1. AlN (aluminum nitride), slab cut parallel to the (110) plane, with a thickness of about 9 Å: PBE+D3 ionization potential 4.63 eV
2. La4N2S3(100) slab (Pnnm, No. 58), 10.2 Å thick film: r2SCAN+D3(BJ) ionization potential 4.45 eV
3. In3AsSb2(100) slab (I-4m2, No. 119), 4.6 Å thick film: PBE ionization potential 4.80 eV
4. antifluorite sodium oxide(111) slab, 9.6 Å thick film: PBEsol ionization potential 3.10 eV
5. ZnSiCS(11-20) slab (R3m, No. 160), 8.2 Å thick film: PBE+D3(BJ) ionization potential 4.73 eV
6. ZnCdMgO3(11-20) slab (P3m1, No. 156), 9.4 Å thick film: r2SCAN ionization potential 5.25 eV
7. AlGaB2N4(010) slab (Cm, No. 8), 5.7 Å thick film: PBE0@PBE ionization potential 6.63 eV
8. cubic boron nitride(110) slab, 9.0 Å thick film: PBEsol ionization potential 6.71 eV
9. Sb2Se2Te (R-3m, No. 166), 2D slab, 3-layer stack: r2SCAN+rVV10 ionization potential 5.11 eV
10. CaHfO2Te (I4mm), (100) surface, 3.8 Å film: PBE ionization potential 4.33 eV
11. BiPTa2O4S4 (Cm, No. 8), 2D slab, 1L: PBE (remark: doubtful) ionization potential 6.32 eV
12. Cd3S2Se(010) slab (Imm2, No. 44), 12.6 Å thick film: optB86b-vdW ionization potential 5.90 eV
13. orthorhombic tridymite (silica) (C2221, No. 20), (110) slab, 13.2 Å thick film: r2SCAN ionization potential 6.59 eV; vs measured: SiO2 (amorphous): ionisation energy 9.4 eV
14. GeSb2Se4, neutral Se monovacancy (V_Se) (site 2 of 4) in a sheet, 28-atom simulation cell: r2SCAN (remark: doubtful) ionization potential 4.88 eV
15. Al3As2Bi(100) slab (I-4m2, No. 119), 10.4 Å thick film: PBEsol ionization potential 4.57 eV
16. SnO2 (tin dioxide) (P3121, No. 152), (0001) slab, 10.4 Å thick film: r2SCAN ionization potential 7.68 eV; vs measured: SnO2 (P42/mnm): ionisation energy 7.9 eV (valence band maximum relative to vacuum)
17. ZnHg2SeTe2(100) slab (Imm2, No. 44), 4.4 Å thick film: PBE+D3(BJ) ionization potential 5.05 eV
18. ZrHf2Se6 (P-31m, No. 162), 2D slab, 4-layer stack: LDA ionization potential 5.69 eV
19. Al3P2As (P3m1), (11-20) surface, 5.9 Å film: HSE06@PBE ionization potential 5.94 eV
20. Al2NP(11-20) slab (R3m, No. 160), 8.6 Å thick film: PBE ionization potential 4.98 eV
21. ordered InSe0.5S0.5 (R3m, No. 160), 2D slab, 2-layer stack: BLYP+D3 (remark: doubtful) ionization potential 5.60 eV
22. wurtzite-derived magnesium germanium nitride(100) slab, 13.7 Å thick film: PBEsol ionization potential 4.90 eV
23. rhombohedral tungsten disulfide, 2D slab, 4-layer stack: PBE+D3(BJ) (remark: doubtful) ionization potential 4.91 eV; vs measured: WS2 (R3m): ionisation energy 5.74 eV (film, 1 layer)
24. Sr2ZrTiO6 (I4/m), (100) surface, 8.4 Å film: PBEsol ionization potential 6.10 eV
25. MoWSeSTe2, 2D slab: r2SCAN (remark: doubtful) ionization potential 5.76 eV
26. In6Se5S (Cm, No. 8), 2D slab, 2-layer stack: LDA (remark: doubtful) ionization potential 5.77 eV
27. 2H-WSSe (P63mc, No. 186), 2D slab, 3-layer stack: vdW-DF-cx (remark: doubtful) ionization potential 3.88 eV
28. Cd2MgO3(11-20) slab (P3m1, No. 156), 7.0 Å thick film: HSE06 ionization potential 6.46 eV
29. ordered Mg0.5Zn0.5Se(11-20) slab (P3m1, No. 156), 4.1 Å thick film: HSE06 ionization potential 6.88 eV
30. chalcopyrite AgInS2 (I-42d), (110) surface, 6.2 Å film: PBEsol ionization potential 5.84 eV
31. diamond cubic Si (Fd-3m), (001) surface, 21.7 Å film, hydrogen-capped: PBE ionization potential 4.80 eV
32. GaInSeTe (Cm, No. 8), 2D slab, 2-layer stack: HSE06@PBE (remark: doubtful) ionization potential 5.47 eV